Computed values

layered hexagonal AlN alloyed with Mg and Ta (16.7% and 8.33% of the cation sublattice, respectively), flat layers imposed, wz (0001) in-plane lattice, ε∥ = +1%, 1 SQS, Al₃₆Mg₈Ta₄N₄₈ by r²SCAN+rVV10 (remark: not checked against measurements) => a-axis lattice constant 3.212 Å, cell length c 4.380 Å
rhombohedral LiNbO₃ (R3c), LiNbO₃-type by PBEsol => cell parameter a 5.135 Å, cell length c 13.827 Å [measured: a = 5.138, c = 13.848 Å (diffraction)]
Al₀.₆₇Sc₀.₃₃N (wurtzite), B content 12.5% of cation sites, stress-free, Al₂₆Sc₁₆B₆N₄₈ SQS supercell, one configuration by HSE06 (remark: not checked against measurements) => a-axis lattice constant 3.239 Å, cell length c 4.896 Å
GaN (wurtzite), Y content 16.7% of cation sites, (0001) film, in-plane biaxial strain +2%, a single quasi-random Ga₄₀Y₈N₄₈ configuration by LDA (remark: not checked against measurements) => a-axis lattice constant 3.322 Å, cell length c 5.117 Å
Ruddlesden-Popper Sr₂TiO₄ with 1 La_Sr + 1 Sc_Ti in a supercell of 4 formula units, lowest arrangement found, stress-free, space group P1, the ideal Ruddlesden-Popper cell's axes a ≤ b by LDA (remark: not checked against measurements) => a-axis lattice constant 3.870 Å, unit-cell edge length b 3.876 Å, unit-cell dimension c 12.394 Å, cell volume per formula unit 92.96 Å3, average bond angle at the anions bridging octahedra 173.5 °, largest cell-angle deviation Δθ_max from 90° 0.2 °
polar o-ZrO₂ (Pca2_1) with a cation sublattice that is 12.5% V and 3.12% vacant, the vacancies compensating the V, stress-free, Zr₂₇V₄O₆₄ SQS supercell, one configuration by PBEsol (remark: not checked against measurements) => a-axis lattice constant 5.298 Å, cell parameter b 5.009 Å, cell length c 5.070 Å
AlN (wurtzite), Sc content 8.33% of cation sites, (0001) film, in-plane biaxial strain 0%, a single quasi-random Al₄₄Sc₄N₄₈ configuration by PBEsol (remark: not checked against measurements) => a-axis lattice constant 3.150 Å, cell length c 4.992 Å
zincblende Al₀.₈₃Sc₀.₁₇N with 2.08% Gd cation substitution, stress-free, Al₃₉Sc₈GdN₄₈ SQS supercell, one configuration by r²SCAN (remark: not checked against measurements) => a-axis lattice constant 4.474 Å
w-Al₀.₅₈₃Mg₀.₂₀₈Ti₀.₂₀₈N with a 180° domain wall on (112̄0), inversion domain boundary of armchair type, one random atomic arrangement on 240 sites, no configurational averaging by r²SCAN+rVV10 => single-domain lattice constant a 3.208 Å, c-axis length of the single-domain crystal 5.003 Å
(Be, O)-codoped zb-AlN (Be on 2.08% of cation sites, O on 2.08% of anion sites), stress-free, Al₄₇BeN₄₇O SQS supercell, one configuration by r²SCAN+rVV10 (remark: not checked against measurements) => a-axis lattice constant 4.359 Å
L12 Al₃Zr by r²SCAN => cell parameter a 4.086 Å [measured: a = 4.073 Å (L1_2)]
w-Al₀.₆₆₇Lu₀.₃₃₃N with a 180° domain wall on (101̄0), IDB*-type inversion domain wall (zigzag), one random occupation of a 216-site cell by r²SCAN+rVV10 => single-domain lattice constant a 3.316 Å, c-axis length of the single-domain crystal 5.093 Å